Within r²SCAN+rVV10, C22H19NOSe (P1, no. 1) is found to have a ⟨q_Bader⟩(C) of 0.06 e, a ⟨q_Bader⟩(H) of 0.06 e, a ⟨q_Bader⟩(O) of -1.18 e, a ⟨q_Bader⟩(N) of -1.24 e and a ⟨q_Bader⟩(Se) of -0.06 e.
AgVO2(SeO3) (Pbcm) was studied in r²SCAN+SOC, where its valence-band spin splitting equals 0.00 meV, its valence-band linear Rashba/Dresselhaus spin-splitting coefficient equals 0.00 eV Å, its spin splitting Δ_CB equals 0.00 meV and its SOC-induced spin-splitting parameter α (conduction band) equals 0.00 eV Å.
Within DFT (r2SCAN), La3MnFe8 (R3m) is found to have a number of 3d electrons per iron atom in filled states of 6.7 and an E_F-referenced center of mass of the occupied Fe 3d partial DOS of -2.49 eV.
Within DFT (r2SCAN), Ba2Au6ZnSn (C2/m) (remark: metallic, and in good metals electrons carry most of the heat) is found to have a B/G ratio of 3.87, a longitudinal wave velocity of 2.78 km/s, a shear-wave speed c_s of 1.22 km/s, an average elastic wave velocity v_m of 1.38 km/s, a Debye temperature of 138 K and a lower limit of lattice thermal conductivity of 0.33 W m⁻¹ K⁻¹.
Ba1 Pd2 Sb1 Sn1 (P4/nmm, no. 129) was studied in DFT (r2SCAN), where its barium electric field gradient (V_zz) equals 2.26 ×10²¹ V/m², its EFG asymmetry parameter η at the Ba site equals 0.00, its modulus of the barium nuclear quadrupole coupling e²Qq/h equals 12.9 MHz, its highest-frequency Ba NQR line equals 6.46 MHz, its tin electric field gradient (V_zz) equals -13.4 ×10²¹ V/m² and its EFG asymmetry parameter η at the Sn site equals 0.00.
As2 Na1 S3 (Cm, no. 8) was studied in r²SCAN+rVV10, where its average volume per atom equals 26 Å³ per atom.
Within DFT (r2SCAN), Be1 Cd1 Se2 (Pna21, no. 33) is found to have an avg. Bader vol. (Cd) of 20.9 Å3, an avg. Bader vol. (Be) of 2.4 Å3 and an avg. Bader vol. (Se) of 32.8 Å3.
Within r²SCAN+rVV10 shifted to the HSE06 gap, C17H16N2O (P1, no. 1) is found to have a direct absorption onset at α = 1 μm⁻¹ of 5.07 eV, a calculated E_onset − E_g of 0.21 eV, a direct absorption onset at α = 10 μm⁻¹ of 5.27 eV, a direct absorption coefficient at 589 nm of 0.00 per μm and a theoretical maximum power conversion efficiency of a 0.5 μm thick solar cell from direct absorption of 0.0 %.
Within DFT (r2SCAN), In1 Pd2 Ti1 (P4/mmm, no. 123) is found to have a rigidity modulus of 42.4 GPa, a Young's modulus of 116 GPa, a negative ratio of transverse to axial strain of 0.36, a mass per unit volume of 9.34 g/cm3, a K of 141 GPa and a universal anisotropy index A^U of 1.2.
Within DFT (r2SCAN), Al4 Mg1 Pt1 (Cmcm, no. 63) is found to have a width of the hyperbolic region of 0.00 eV and an average interband contribution to Im(ε) in the 800–2500 nm range of 47.
Within hybrid DFT (HSE06), As2 Ca1 Fe1 Mn1 (I-4m2, no. 119) is found to have a calculated smallest valence-to-conduction band separation at the same k-point of 0.56 eV.
BaMnWO6 (P312) was studied in r²SCAN+U, where its magnetic moment at the Mn site equals 2.64 μB and its magnetic moment at the W site equals 0.04 μB.
Within r²SCAN+U, Cl6 Mn1 Np1 Tl1 (P-31c, no. 163) is found to have a number of 6s electrons per thallium atom in filled states of 2.0, a barycentre of the filled part of the Tl 6s band referenced to the valence band edge E_v of -4.00 eV, a number of 6p electrons per thallium atom in filled states of 0.6, a number of 3d electrons per manganese atom in filled states of 5.2, a barycentre of the filled part of the Mn 3d band referenced to the valence band edge E_v of -3.66 eV and a number of 6d electrons per neptunium atom in filled states of 1.6.
B2 C1 Co2 Y2 (C2/m, no. 12) was studied in DFT (r2SCAN), where its bare intraband plasma frequency ħω_p equals 3.07 eV, its minimum unscreened plasma energy over polarizations equals 2.41 eV, its energy of the lowest plasmon mode equals 15.28 eV, its opaque-surface solar absorptance α_sol equals 49 %, its luminous transmittance of a 10 nm thick film equals 29 % and its width of the hyperbolic region equals 0.00 eV.
Within r²SCAN+rVV10 shifted to the HSE06 gap, K2 S3 Zr1 (Cmcm, no. 63) is found to have a n(0) of 2.11, an optical dielectric constant of 4.47, a n(589 nm) of 2.26, a double refraction at long wavelengths of 0.145, a Δn at 589 nm of 0.271 and a direct absorption onset at α = 1 μm⁻¹ of 2.56 eV.
α-BaZn2P2 was studied in hybrid DFT (HSE06), where its calculated band-gap energy equals 0.9 eV.
Within r²SCAN+rVV10, Br1 N1 U1 (R-3m, no. 166) is found to have an average volume per atom of 21 Å³ per atom. In the lab, Br1 N1 U1 (P4/nmm) shows a volume of 20.61 Å³/atom (diffraction).
Ag1 O8 S2 V1 (C2/m, no. 12) was studied in hybrid DFT (HSE06), where its calculated smallest valence-to-conduction band separation at the same k-point equals 2.81 eV.
Mg1 O12 Re2 Sr4 (R-3m, no. 166) was studied in DFT (r2SCAN), where its hole eff. mass (ab plane) equals 2.8 mₑ and its hole effective mass along the c axis equals 4.8 mₑ.
SrCuS2 (P4/nmm) was studied in DFT (r2SCAN), where its ε_2^inter(0.5 eV) equals 2.0, its ε_2^inter(0.75 eV) equals 1.1, its ε_2^inter(1 eV) equals 1.4, its ε_2^inter(1.25 eV) equals 1.5, its ε_2^inter(1.5 eV) equals 2.1 and its ε_2^inter(2 eV) equals 1.8.
FrClF4 (Immm) was studied in r²SCAN+SOC, where its valence-band spin splitting equals 0.00 meV, its valence-band linear Rashba/Dresselhaus spin-splitting coefficient equals 0.00 eV Å, its spin splitting Δ_CB equals 0.00 meV and its SOC-induced spin-splitting parameter α (conduction band) equals 0.00 eV Å.
Nb1 Pt14 Ta1 (P4/mmm, no. 123) was studied in DFT (r2SCAN), where its calculated band-gap energy equals 0.0 eV.
Fe4 Sb4 Ti5 (R3m, no. 160) was studied in DFT (r2SCAN) (remark: metallic, and in good metals electrons carry most of the heat), where its B/G ratio equals 1.66, its longitudinal wave velocity equals 5.13 km/s, its shear-wave speed c_s equals 2.96 km/s, its average elastic wave velocity v_m equals 3.29 km/s, its Debye temperature equals 382 K and its lower limit of lattice thermal conductivity equals 0.93 W m⁻¹ K⁻¹.
Cl8 Cs6 Mg1 (Fm-3m, no. 225) was studied in hybrid DFT (HSE06), where its calculated band-gap energy equals 5.5 eV.
Within r²SCAN+rVV10, Pd5 Se12 Te1 (C2/m, no. 12) is found to have an E_F-referenced center of mass of the occupied Se 4p partial DOS of -3.42 eV.
Within DFT (r2SCAN), Na2AgUS4 (P2/m) is found to have an electron band mass of 9.90 mₑ.
Within DFT (r2SCAN), Cs1 O8 Rh1 Se2 (P-3, no. 147) is found to have a formation energy from the elements of -1.0 eV/atom.
As3 La1 Si1 (Pna21, no. 33) was studied in hybrid DFT (HSE06), where its calculated smallest valence-to-conduction band separation at the same k-point equals 0.81 eV.
Cs2In4O7 (P-31m) was studied in DFT (r2SCAN), where its d_NN(In–O) equals 2.06 Å and its d_NN(Cs–O) equals 3.15 Å.
Within DFT (r2SCAN), Au1 In1 Sn1 (F-43m, no. 216) is found to have a ⟨q_Bader⟩(Au) of -1.04 e, a ⟨q_Bader⟩(In) of 0.60 e and a ⟨q_Bader⟩(Sn) of 0.44 e.
Within DFT (r2SCAN), Sc8CoAg2 (C2/m) is found to have an avg. Bader vol. (Sc) of 14.7 Å3, an avg. Bader vol. (Co) of 38.9 Å3 and an avg. Bader vol. (Ag) of 38.6 Å3.
Hf2WRu5B2 (P4/mbm) was studied in DFT (r2SCAN), where its L* value equals 80, its a* equals 2, its b* equals 1 and its CIELAB chroma equals 2.